Calculations on V2Pt3Pd (100) (Cmmm) (7.7 Å thin film) with hybrid DFT (HSE06) (remark: doubtful: it includes the strain energy of another functional's geometry) yield a surface energy of 2.3 J/m².
Calculations on a substitutional zinc impurity at the copper site in CsK4CuO2Se (P4/mmm) (substituted fraction x = 1/4) with DFT (r2SCAN) (remark: doubtful: the moment doesn't fit the electron count, so bands are partly filled on this k-mesh) yield a calculated widest gap near the Fermi level of 0.954 eV and a calculated gap between filled and empty levels of 0.000 eV.
With PET-MAD-S 1.6 (machine-learned potential), we obtain for CaScSe2 (P4/nmm) a formation energy of -2.0 eV per atom.
Calculations on GeHfO3 (R3m) with DFT-PBEsol yield a calculated smallest direct gap of 3.595 eV.
With DFT (r2SCAN), we obtain for Pt6Cu5Al (Cmmm) a formation energy of -0.4 eV per atom.
With OFR2, we obtain for a substitutional rhodium impurity at the cadmium site in cinnabar-phase cadmium(II) telluride (substituted fraction x = 1/12) (remark: doubtful) a net spin moment of the cell of 0.332 μB and a largest spin moment on one atom of 0.156 μB.
With hybrid DFT (HSE06), we obtain for a neutral vacant tin site (site 2 of 3) in Ni2InSn (Pmm2) (24-atom supercell) a density of states within about 0.4 eV of the Fermi level of 0.386 states/eV per atom.
With DFT (LDA), we obtain for Ag2SiS3 (100) (Cmc21) (11.4 Å thin film) an ionization energy of 6.0 eV.
With DFT-PBEsol, we obtain for a substitutional tantalum impurity at the titanium site (site 3 of 3) in Ti3VAl2C2 (P-3m1) (5.56% Ta substitution) a density of states within about 0.4 eV of the Fermi level of 0.450 states/eV per atom.
Calculations on a neutral vacant iridium site (site 2 of 2) in Ti2Ir2CoCuAl2 (P-4m2) (32-atom supercell) with PBEsol+DMFT yield a largest lasting moment of a d shell in the paramagnet of 0.896 μB and a largest instantaneous moment of a d shell of 1.578 μB.
With hybrid DFT (HSE06), we obtain for ScZr3Sn2 (P-4m2) a density of states within about 0.4 eV of the Fermi level of 0.639 states/eV per atom.
With DFT (LDA), we obtain for rhenium(VI) oxide (10-10) (P6/mmm) (6.2 Å thin film) a calculated band gap of 0.0 eV. When bulk ReO3 (Pm-3m) is measured, the band gap is 0 eV (a metal, no gap).
With DFT (LDA), we obtain for Ta2Se3 (110) (P21/m) (8.9 Å thin film) an electron affinity of 3.8 eV.
Calculations on a sheet of TeSe2 (C2) (1 layer) with DFT (LDA) (remark: doubtful) yield an electron effective mass of 0.49 electron masses.
With optB88-vdW, we obtain for a substitutional lead impurity at the tin site (site 2 of 2) in ordered Sn0.6Ge0.4Se2 (P-3m1) (substituted fraction x = 1/9) a density of states within about 0.4 eV of the Fermi level of 0.408 states/eV per atom.
Calculations on a substitutional hafnium impurity at the tantalum site in TaNb2Rh3 (P4/mmm) (substituted fraction x = 1/4) with DFT (r2SCAN) yield a density of states within about 0.4 eV of the Fermi level of 0.790 states/eV per atom.
Calculations on LaCuAl3 (Fmm2) with DFT (LDA) yield a density of states within about 0.4 eV of the Fermi level of 0.272 states/eV per atom.
With DFT (r2SCAN), we obtain for SrPb3Sb2O (Imm2) a volume of 29 Å³ per atom.
With r2SCAN+rVV10, we obtain for a substitutional scandium impurity at the germanium site in GeBi2Te4 (R-3m) (substituted fraction x = 1/4) a lattice constant a of 4.362 Å, a lattice constant c of 41.56 Å, a mean distance from the doped site to its 6 nearest neighbours of 2.960 Å and a change in volume per atom of 0.281 %.
Calculations on trizinc divanadate (R-3m) with hybrid DFT (HSE06) yield a density of 4.883 g/cm³, a mean distance to the nearest neighbour of 1.784 Å, a lattice constant a of 6.017 Å, a lattice constant c of 13.86 Å and a mean distance from Zn to its 6 nearest neighbours of 2.119 Å. Experimentally, Zn3V2O8 (Cmce) has a density of 5000 kg/m³.
Calculations on Ga2Al3Sb2P3 (Cm) with MACE-MPA-0 (machine-learned potential) yield a volume of 24 Å³ per atom.
Calculations on ordered Ba0.75Ca0.25 (110) (P4/mmm) (13.5 Å thin film) with hybrid DFT (HSE06) yield a density of states within about 0.2 eV of the Fermi level of 1.198 states/eV per atom.
Calculations on FeNiCu2 (110) (P4mm) (3.5 Å thin film) with DFT (LDA) yield a work function of 4.8 eV.
With PET-OMat-S (machine-learned potential), we obtain for a substitutional palladium impurity at the nickel site (5-fold site) in SrNi2Ga2 (Cmme) (substituted fraction x = 1/12) a substitution energy of -0.9 eV.